{"formula": "Al₂As₃Ga", "sg": "No. 31", "case": "(100) face, 6.0 Å thick", "xc": "DFT-HSE06", "mean NN distance [Å]": 2.442, "film thickness measured between the outermost atomic centers [Å]": 4.482, "minimum interatomic distance [Å]": 2.424}
{"formula": "P₂RuSc₆", "sg": "No. 189", "xc": "DFT-HSE06", "remark": "doubtful: it includes the strain energy of another functional's geometry", "formation energy [eV per atom]": -0.93}
{"formula": "W2SeTe3", "sg": "Pm", "case": "sheet, 2 layers", "xc": "DFT (LDA)", "remark": "doubtful", "E_vac − E_F [eV]": 4.59}
{"formula": "H₄PtSr", "sg": "No. 71", "case": "(001) face, 3.5 Å thick", "xc": "vdW-DF3-opt1", "calculated band gap E_g [eV]": 1.71}
{"formula": "La3AuS6", "sg": "P-1", "case": "(110) surface, 3.6 Å film", "xc": "HISS+SOC", "remark": "doubtful: it includes the strain energy of another functional's geometry", "surface energy σ [J m⁻²]": 0.54}
{"formula": "CoIr", "sg": "No. 187", "case": "(112̄0) face, 4.0 Å thick", "xc": "DFT-PBEsol", "net magnetization [μB/atom]": 0.97}
{"formula": "AlCTa₂ MAX phase", "sg": "No. 194", "xc": "MN15-L", "mean density of states in a window of roughly ±0.4 eV centred on E_F [states/eV per atom]": 0.292}
{"formula": "PbGe2Br6", "sg": "C2/m", "case": "sheet, 2 layers", "xc": "rVV10", "electron effective mass m* [m_e]": 0.30}
{"formula": "O₄Sn₃", "sg": "No. 14", "xc": "rev-vdW-DF2", "calculated largest spacing between adjacent energy levels near the Fermi level [eV]": 2.291, "calculated energy gap between occupied and unoccupied states [eV]": 2.291, "lab value": "O4Sn3 (P21/c): band gap = 2.61 eV (nanostructure, diffuse reflectance)"}
{"formula": "9R-BaGeO₃", "sg": "No. 166", "xc": "DFT-HSE06", "formation energy [eV per atom]": -2.30}
{"formula": "Ge₂LaLi", "sg": "No. 62", "case": "(001) face, 5.4 Å thick", "xc": "DFT-PBEsol", "surface energy σ [J m⁻²]": 1.01}
{"formula": "Au₄NiY₅", "sg": "No. 123", "case": "(101) face, 3.4 Å thick", "xc": "DFT-r2SCAN", "mean NN distance [Å]": 2.703, "film thickness measured between the outermost atomic centers [Å]": 2.688, "minimum interatomic distance [Å]": 2.534}
{"formula": "PtS", "sg": "No. 84", "case": "Ca-for-Pt substitution (site 1 of 3), site fraction 1/16", "xc": "PET-OMat-S (machine-learned potential)", "substitution energy E_sub [eV]": -1.73}
{"formula": "IrRh₂Ti₃", "sg": "No. 123", "case": "(101) face, 8.4 Å thick", "xc": "DFT-HSE06", "mean density of states in a window of roughly ±0.2 eV centred on E_F [states/eV per atom]": 0.280}
{"formula": "CSi₄", "sg": "No. 141", "case": "Ge-for-Si substitution (next to 2 C), site fraction 1/40", "xc": "DFT-r2SCAN", "substitution energy E_sub [eV]": 0.42}
{"formula": "Hf₂STe₃", "sg": "No. 6", "xc": "DFT (LDA)", "mean density of states in a window of roughly ±0.4 eV centred on E_F [states/eV per atom]": 0.239}
{"formula": "FeH₂O₅P", "sg": "No. 15", "xc": "PBEsol+U", "remark": "not the ground state", "largest local spin magnetic moment μ_spin [Bohr magnetons]": 4.348}
{"formula": "HfPtS₂Se₂", "sg": "No. 164", "case": "neutral Pt on the S site, supercell size: 24 atoms, reference: pure elements", "xc": "DFT (LDA)", "remark": "doubtful: it includes the strain energy of another functional's geometry", "defect formation energy [eV]": 2.47}
{"formula": "HfPtZn", "sg": "No. 63", "case": "(100) face, 8.6 Å thick", "xc": "DFT-r2SCAN", "remark": "doubtful", "mean density of states in a window of roughly ±0.2 eV centred on E_F [states/eV per atom]": 0.588}
{"formula": "NiPS", "sg": "No. 29", "case": "(110) face, 7.7 Å thick", "xc": "DFT-PBEsol", "E_vac − E_F [eV]": 5.17}
{"formula": "S₃SeTaW", "sg": "No. 6", "case": "freestanding sheet, 1L nanosheet", "xc": "HSE12+SOC", "calculated band gap E_g [eV]": 0.00}
{"formula": "In₂MgSc₃", "sg": "No. 123", "xc": "DFT-PBEsol", "mean density of states in a window of roughly ±0.2 eV centred on E_F [states/eV per atom]": 0.761, "G_Hill [GPa]": 31.08, "Hill Young's modulus E_H [GPa]": 80.66, "elastic tensor component C11 [GPa]": 76.92, "elastic tensor component C12 [GPa]": 58.38, "elastic tensor component C13 [GPa]": 61.77}
{"formula": "CaNbO3", "sg": "Pnma", "case": "(001) surface, 5.5 Å film", "xc": "DFT-HSE06", "calculated band gap E_g [eV]": 0.00}
{"formula": "Al₂As₃B", "sg": "No. 119", "xc": "DFT-r2SCAN", "cell length a [Å]": 3.776, "unit cell dimension c [Å]": 16.59}
{"formula": "MnSe₆Sr₂Ti", "sg": "No. 164", "xc": "DFT-PBEsol", "formation energy [eV per atom]": -1.20}
{"formula": "ILi₂NiO₆", "sg": "No. 146", "case": "Pt-for-Ni substitution, site fraction 1/4", "xc": "r²SCAN+rVV10", "remark": "doubtful: it includes the strain energy of another functional's geometry", "substitution energy E_sub [eV]": -0.43}
{"formula": "LaLuNi₂Sn", "sg": "No. 65", "xc": "HSE12", "mean density of states in a window of roughly ±0.4 eV centred on E_F [states/eV per atom]": 0.356}
{"formula": "Ba₂CuO₈P₂", "case": "(001) thin film, thickness: approx. 13 Å", "xc": "PBEsol+DMFT", "remark": "not the ground state", "largest long-lived d-shell local moment in the paramagnetic state [Bohr magnetons]": 0.855, "highest instantaneous on-site magnetic moment of the d electrons [Bohr magnetons]": 0.937}
{"formula": "Pd₅Si", "sg": "No. 63", "case": "neutral interstitial O, 36-atom simulation cell, Pd-rich chemical potentials", "xc": "DFT-HSE06", "remark": "doubtful: it includes the strain energy of another functional's geometry", "defect formation energy [eV]": 1.05}
{"formula": "BCuS₂", "sg": "No. 122", "case": "Se-for-Cu substitution, site fraction 1/8", "xc": "SOGGA11", "remark": "doubtful", "M_tot per cell [Bohr magnetons]": 0.001, "largest local spin magnetic moment μ_spin [Bohr magnetons]": 0.000}
{"formula": "CuIr₄Pd₃", "sg": "No. 21", "xc": "DFT-HSE06", "calculated band gap E_g [eV]": 0.00}
{"formula": "Cu₃Pd₄Sn₂", "sg": "No. 12", "xc": "DFT-PBEsol", "lowest zone-centre optic mode frequency (negative when imaginary) [cm-1]": 61.91}